DFT results

CdZnSSe [P3m1], -1.2% biaxial strain in the (0001) plane by SevenNet-0 (machine-learned potential) (remark: without LO-TO splitting) -> highest phonon wavenumber at q = 0 (without LO–TO splitting) 266 1/cm
wurtzite InP [P63mc], +4.5% shear strain between [11-20] and [1-100] by Vashishta (force field) (remark: without LO-TO splitting) -> highest phonon wavenumber at q = 0 (without LO–TO splitting) 353 1/cm; vs measured: unstrained InP (zinc blende, F-43m): highest zone-centre phonon = 302 cm⁻¹ (confocal micro-Raman)